Ba$_{8}$Sr$_{2}$Ca (P$\bar{1}$) by HSE06 → mean density of states in a window of roughly ±0.4 eV centred on E$_{F}$ 1.254 states/eV per atom
Hf$_{2}$ZrS$_{4}$Se$_{2}$ (Cm), nanosheet, layer count 1 by r²SCAN+D3(BJ) → EA 5.06 eV
K$_{2}$NiCl$_{4}$ (I4/mmm) by PBEsol (remark: doubtful) → formation energy -1.41 eV/atom
MgZn$_{5}$S$_{4}$Se$_{2}$ (Cm), neutral antisite selenium on the zinc sublattice ($\mathrm{Se_{Zn}}$) (site 5 of 5), 24-site supercell by LDA+U → calculated E$_{LUMO}$ − E$_{HOMO}$ 0.508 eV
Fe$_{5}$Co$_{2}$Pt$_{2}$Ni (P4mm) by PBEsol → volume per atom 12.0 Å3/atom
chalcopyrite-type CuPN$_{2}$, fluorine-for-nitrogen substitution ($\mathrm{F_{N}}$), substitution level 1/16 by PBEsol → ΔE$_{sub}$ 0.41 eV
Pa3P4 (I-43d), neutral P vacancy, 28-atom cell by r2SCAN → average outward movement of the atoms coordinating the defect site 0.015 angstrom, displacement d$_{max}$ of the most displaced host atom 0.183 angstrom
TiW7 (Im-3m), neutral W vacancy (next to 8 W), 32-atom cell, W-rich by HSE06 (remark: doubtful: it includes the strain energy of another functional's geometry) → formation energy 5.23 eV
ordered Mg$_{0.2}$Cd$_{0.8}$Te (R3m), (11$\bar{2}$0) slab, film 9.2 angstroms in thickness by PBEsol → surface formation energy 0.28 J/m^2
ZnWN$_{2}$ (P6$_{3}$/mmc), (11$\bar{2}$0) slab, film 7.2 angstroms in thickness by HSE06 → calculated energy band gap 0.77 eV
SrBe$_{2}$PAs (I4mm), neutral arsenic vacancy defect ($\mathrm{v_{As}}$), 25-atom cell, chemical potentials of the pure elements by PET-OMat-S+D3(BJ) (machine-learned potential) → formation energy 2.73 eV
Hf4SeS (P-6m2), P substituting for S, 1 in 4 by MACE-MPA-0 (machine-learned potential) → ΔE$_{sub}$ 0.60 eV
InGaB$_{2}$N$_{4}$ (I$\bar{4}$2m), neutral antisite gallium on the boron sublattice ($\mathrm{Ga_{B}}$), 72-site supercell by HSE06 → average outward movement of the atoms coordinating the defect site 0.296 angstrom, displacement d$_{max}$ of the most displaced host atom 0.297 angstrom
TiCrAlC (P$\bar{6}$m2), (11$\bar{2}$0) slab, film 7.3 angstroms in thickness by HSE06 (remark: doubtful: it includes the strain energy of another functional's geometry) → surface formation energy 1.68 J/m^2
LuS2 (C2/m) by SCAN+rVV10 → hole conductivity effective mass (directional harmonic mean) 0.816 m_0
ScHfZr2 (Pnma), Ta substituting for Zr (site 2 of 2), 1 in 16 by r²SCAN+rVV10+SOC (remark: doubtful: it includes the strain energy of another functional's geometry) → ΔE$_{sub}$ 0.60 eV
V$_{3}$C (Cmcm) by PET-MAD-S 1.6 (machine-learned potential) → formation energy -0.39 eV/atom
Ti$_{4}$AuZn (P4/mmm), (110) slab, film 6.4 angstroms in thickness by PBEsol → E$_{vac}$ − E$_{F}$ 4.22 eV
CrGe$_{2}$ (Pnma) by r2SCAN → calculated energy band gap 0.00 eV
CrIr$_{8}$ (I4/mmm) by SevenNet-0 (machine-learned potential) → formation energy -0.12 eV/atom
FeCoPd$_{2}$ (I4/mmm), neutral iron vacancy defect ($\mathrm{v_{Fe}}$), 32-atom cell, chemical potentials of the pure elements by MACE-MPA-0 (machine-learned potential) → formation energy 1.46 eV
NbRh$_{2}$Al$_{3}$ (P4/mmm), (110) slab, film 6.2 angstroms in thickness by MS-PBEl (remark: doubtful: it includes the strain energy of another functional's geometry) → surface formation energy 2.11 J/m^2
LaBiO$_{3}$ (R$\bar{3}$), (0001) slab, film 9.9 angstroms in thickness by vdW-DF-cx → surface formation energy 1.23 J/m^2
cubic cesium cadmium chloride (Pm$\bar{3}$m) by PBEsol → calculated largest eigenvalue gap in the neighborhood of the Fermi level 1.680 eV, calculated E$_{LUMO}$ − E$_{HOMO}$ 1.680 eV [expt.: CsCdCl3 (P63/mmc): optical gap = 4.75 eV (optical absorption)]